Calculated properties

According to hybrid DFT (HSE06), Ca2 O8 Pb3 [C2/m, monoclinic] (external pressure of 10 GPa) has a theoretical band gap of 2.78 eV.
According to vdW-DF-C09, As1 F4 [P1, triclinic] (external pressure of 6 GPa) has a theoretical band gap of 4.00 eV.
At the hybrid DFT (HSE06) level, Te4 V1 W1 [Amm2, orthorhombic] shows a theoretical band gap of 0.20 eV.
According to hybrid DFT (HSE06), Be2 S5 Te2 Zn5 [R3m, rhombohedral] has a theoretical band gap of 1.25 eV.
According to hybrid DFT (HSE06), K2 Mg1 S1 Te2 Zn1 [Cm, monoclinic] (in the unit cell of K$_{2}$ZnCdSTe$_{2}$) has a theoretical band gap of 2.92 eV.
At the mBEEF level, Ni1 Ru1 [Pm$\bar{3}$m, cubic] (in the unit cell of NiMn) shows a theoretical band gap of 0.00 eV.
According to DFT-PBEsol, Mg1 Pd1 Pt1 Sn1 [Pmmm, orthorhombic] has a theoretical band gap of 0.00 eV.
According to DFT-PBEsol, Zr2Zn3Ga [Pmm2] has a theoretical band gap of 0.00 eV.
According to GW (G0W0 from HSE06), wurtzite BP [P6$_{3}$mc, hexagonal] (+1% strain applied along the [11$\bar{2}$0] axis) has a theoretical band gap of 1.91 eV. In experiments on unstrained BP (F-43m), the band gap is 2.0 eV (300 K).
At the optB88-vdW level, Cu3 Hf1 [Pm$\bar{3}$m, cubic] (in the unit cell of VCu$_{3}$) shows a theoretical band gap of 0.00 eV.
At the hybrid DFT (HSE06) level, Br5 Ca1 Cl1 Re1 [P1, triclinic] (remark: not the ground state) shows a theoretical band gap of 2.53 eV.
At the hybrid DFT (HSE06) level, Ru1 Ta1 W1 [Amm2, orthorhombic] shows a theoretical band gap of 0.00 eV.
At the WC level, In1 Na1 Se2 [R$\bar{3}$m, rhombohedral] shows a theoretical band gap of 1.01 eV.
At the vdW-DF3-opt2 level, B2 Ta1 [I4$_{1}$/amd, tetragonal] shows a theoretical band gap of 0.00 eV. Experiment gives B2 Ta1 (P6/mmm) a band gap of 0 eV (metallic, no gap).
At the DFT (r2SCAN) level, CdZn2Se2Te [P3m1] shows a theoretical band gap of 0.32 eV.
At the PBE0 level, delafossite CuInO$_{2}$ (sheared by +1.2% between the [0001] and [1$\bar{1}$00] axes) shows a theoretical band gap of 2.46 eV.
According to SCAN, Cd1 Cs2 K2 P2 [R$\bar{3}$m, rhombohedral] has a theoretical band gap of 1.02 eV.
At the PBEsol+DMFT level, 2-MnP$_{4}$ shows a theoretical band gap of 0.26 eV. When MnP4 (monoclinic 8-layer (8L), C2/c) is measured, the band gap is 0.28 eV (single crystal, thermal gap, twice the resistivity activation energy, resistivity vs temperature).
According to evGW0@r2SCAN, Ba2 S3 Sr1 [P$\bar{3}$m1, trigonal] has a theoretical band gap of 4.04 eV.
According to optB88-vdW, Ag1 Au1 In2 Zr8 [C2/m, monoclinic] (under biaxial strain of +3% in the (001) plane) has a theoretical band gap of 0.00 eV.
At the DFT (r2SCAN) level, Nb1 Pd2 [Cmcm, orthorhombic] (in the unit cell of NbNi$_{2}$) shows a theoretical band gap of 0.00 eV.
According to hybrid DFT (HSE06), Al1 Ga4 In2 P7 [Imm2, orthorhombic] (-1% strain applied along the [100] axis) has a theoretical band gap of 2.11 eV.
According to DFT-PBEsol, B2 TiCo [Pm-3m] (+1% biaxial strain in the (110) plane) has a theoretical band gap of 0.00 eV. When unstrained TiCo (Pm-3m) is measured, the band gap is 0 eV (a metal, no gap).
At the hybrid DFT (HSE06) level, C3 Si1 Ta1 W1 [P3m1, trigonal] shows a theoretical band gap of 0.00 eV.